DFT results

| Crystal | Space group | System | Theory | Remark | Result | experiment |
|---|---|---|---|---|---|---|
| orthorhombic Cs3RbOCl2 | #71 | - | TASK | - | calculated minimum direct energy gap 3.220 eV | - |
| Ge3Se2S | Amm2 | +1.6% biaxial strain in the (001) plane | r²SCAN+rVV10 | - | average volume per atom 23.5 Å³ per atom | - |
| orthorhombic AuS2Cl | #20 | -0.5% uniaxial strain parallel to [100] | r²SCAN+D3(BJ) | - | electron effective mass 0.87 m0 | - |
| Rb3SF | Pm-3m | - | evGW@r²SCAN | - | strong optical absorption onset E_onset at 10 μm⁻¹ 5.450 eV; reflectivity R(λ = 589 nm) 6.589 %; n at 589 nm 1.691; absorption index k at 589 nm 0.000; n at 193 nm 2.209; absorption index k at 193 nm 0.441 | - |
| cubic ordered Al0.75Ga0.25N | #221 | - | PET-OMat-S (machine-learned potential) | - | average volume per atom 8.8 Å³ per atom | - |
| rhombohedral osmium thallium iodide OsTlI6 | #166 | - | DFT-PBEsol | - | E_f -0.23 eV atom⁻¹ | - |
| triclinic Ir4Pt6Ni2CuAu3 | #1 | P = 6 GPa | DFT (r2SCAN) | - | calculated VBM–CBM gap 0.00 eV | - |
| orthorhombic lithium silver iodide Li3AgI4 | #38 | - | DFT-PBEsol | - | average volume per atom 32.1 Å³ per atom | - |
| NaAgBaFeV2O8 | P3m1 | +1% biaxial strain in the (0001) plane | hybrid DFT (HSE06) | doubtful: a missing or small moment may come from starting with too little spin, or none | shortest center-to-vertex distance in the Fe coordination polyhedron 2.001 Å; distance from iron to the furthest atom in its first coordination sphere 2.005 Å | - |
| Au3NbTe4 | P-42m | - | PBEsol+DMFT | - | largest persistent d-electron local moment in the paramagnet 0.085 μB; max. instantaneous d moment 1.761 μB; QP mass enhancement 1.053 | - |
| hexagonal molybdenum indium carbide Mo2In2C | #194 | (0001) biaxial strain, ε = +1% | DFT-PBEsol | - | electronic density of states near the Fermi level (within about 0.2 eV) 0.524 states/eV per atom; strain-induced change in total energy 2.708 meV per atom; mean in-plane normal stress in the tension-positive convention 2.748 GPa | - |
| monoclinic zirconium hafnium aluminum nitride Zr4HfAlN6 | #12 | (001) biaxial strain, ε = +1% | DFT-PBEsol | - | average volume per atom 12.7 Å³ per atom | - |
| cubic FePt intermetallic | #221 | - | DFT (LDA) | not the ground state | electronic density of states near the Fermi level (within about 0.2 eV) 1.566 states/eV per atom; mean magnitude of the group velocity on the Fermi surface 2.890 10⁵ m/s; spin polarisation in the vicinity of the Fermi level -82.42 %; maximum local spin moment 3.031 μB | FePt (CuAuI type, P4/mmm): ordered moment 2.8 μB (for Fe, 300 K, ordered, moment parallel to c, neutron diffraction) |
| monoclinic In2BAl5N8 | #8 | - | DFT (r2SCAN) | - | hole effective mass (harmonic mean over directions) 1.103 m0 | - |
| rhombohedral manganese germanide Mn5Ge | #155 | - | DFT (r2SCAN) | not the ground state; doubtful | incompressibility 79 GPa | - |
| monoclinic Pd3Cu7 intermetallic | #12 | +2.4% uniaxial strain parallel to [001] | DFT (r2SCAN) | - | lattice parameter a 13.33 Å; b lattice parameter 3.669 Å; c lattice constant 5.323 Å; crystallographic density Dx 10.02 g/cm^3; mean nearest-neighbor separation 2.568 Å; shortest center-to-vertex distance in the Cu coordination polyhedron 2.555 Å | - |
| monoclinic copper mercury aluminum telluride CuHgAlTe3 | #8 | - | DFT-PBEsol | - | lowest zone-center optical phonon frequency (negative if imaginary) 30.75 cm-1 | - |
| BaLaTi2C5 | P4/mmm | - | DFT (r2SCAN) | - | incompressibility 122 GPa | - |
| rhombohedral nickel lead hydride NiPbH6 | #166 | - | EV93 | - | average high-frequency dielectric constant 7.478; long-wavelength refractive index n∞ averaged over polarisation directions 2.735; optical birefringence (extraordinary minus ordinary) 0.049 | - |
| orthorhombic molybdenum arsenide MoAs | #63 | - | PBEsol+DMFT | - | calculated VBM–CBM gap 0.00 eV | - |
| trigonal ytterbium chloride YbCl2 | #164 | - | r²SCAN+D3(BJ) | - | average volume per atom 27.1 Å³ per atom | YbCl2 (Pbca): volume 25.61 Å³/atom (diffraction) |
| tetragonal CaAg2GeS4 | #121 | -0.5% uniaxial strain parallel to [001] | hybrid DFT (HSE06) | - | calculated VBM–CBM gap 1.09 eV | - |
| Sn2PtSe6 | P-3m1 | - | r²SCAN+rVV10 | - | average volume per atom 24.7 Å³ per atom | - |
| rhombohedral Ba2AuSe2Br | #166 | - | DFT (LDA) | - | electron effective mass 0.51 m0 | - |